Calculated properties

Compound; Space group; Functional; a-axis length [angstrom]; b lattice parameter [angstrom]; Unit cell dimension c [angstrom]; expt.
orthorhombic Cs2MgSn3Se8; P2_12_12_1; optB86b-vdW; 7.918; 12.600; 18.582; a = 7.905, b = 12.766, c = 18.474 Å (293 K, diffraction, on the paper's own axes)